Computed values

Co<sub>4</sub>N (#221); PBEsol; calculated density 8.389 g/cm³; average nearest-neighbor distance 1.987 Å; a 3.670 Å; avg. 1NN shell distance (Co site) 2.342 Å [observed: a = 3.738 Å]
cubic PbVO<sub>3</sub> (#221), antiferromagnetic order between adjacent (111) planes; HSE03; net magnetization 0.00 μB per atom
RhNi<sub>2</sub>Au<sub>2</sub>B<sub>2</sub> (#55); PBE; formation energy from the elements 0.06 eV/atom
GaAl<sub>2</sub>N<sub>3</sub> (#8); PBE (remark: doubtful: it includes the strain energy of another functional's geometry); formation energy from the elements -1.07 eV/atom